As measured, unstrained Si3N4 (P63/m) has a highest zone-centre phonon of 1047 cm⁻¹ (Raman). Within HSE, gamma-Si3N4 [Fd-3m] (+3% biaxial strain in the (111) plane) (remark: without LO-TO splitting) is found to have a highest optical phonon frequency at Γ of 936 cm^-1. Within r²SCAN, As2 Cr1 Hf1 [#164] is found to have a V/N of 18.5 Å³/atom. Within r²SCAN, B2 C2 Sr1 [#140] (remark: without LO-TO splitting) is found to have a highest optical phonon frequency at Γ of 1249 cm^-1. Within GGA-PBEsol, Br4 Ge1 K2 [#12] is found to have a V/N of 31.0 Å³/atom. Within GGA-PBEsol, Mo1 Si1 Y1 [#129] is found to have a density of electronic states g(E) within roughly 0.2 eV on either side of the Fermi level of 0.803 states/eV per atom, an elastic constant C11 of 145.5 GPa, an elastic constant C12 of 164.3 GPa, an elastic constant C13 of 69.08 GPa, an elastic constant C33 of 208.5 GPa and an elastic constant C44 of 80.45 GPa. In1 Ni3 [#194] (-1.6% [1-100] uniaxial strain) was studied in PET-OMat-S (machine-learned potential), where its lowest optical-branch frequency at the BZ center (negative for an imaginary mode) equals 82.52 cm^-1. Within GGA-PBEsol, Hg1 O2 Zn1 [#160] (remark: without LO-TO splitting) is found to have a highest optical phonon frequency at Γ of 570 cm^-1. Within SevenNet-0 (machine-learned potential), Na2BiInSe4 [P2/m] is found to have a bulk modulus B0 of 34 GPa. Within r2SCAN+D3(BJ)-ATM, Rb2 S4 Sc1 Y1 [#10] is found to have a hole effective mass (harmonic mean over directions) of 0.558 m_0. Within r²SCAN, Pb2SnSeTe2 [Imm2] is found to have a unit-cell parameter a of 4.490 Å, a lattice parameter b of 6.369 Å, a lattice constant c of 13.60 Å, a D_calc of 7.405 g/cm³ and a mean nearest-neighbor separation of 3.084 Å. Au4 Ca1 Sb1 [#216] was studied in GGA-PBEsol, where its heat of formation equals -0.41 eV/atom. Within r²SCAN, Cu7 In1 [#225] is found to have a heat of formation of 0.04 eV/atom.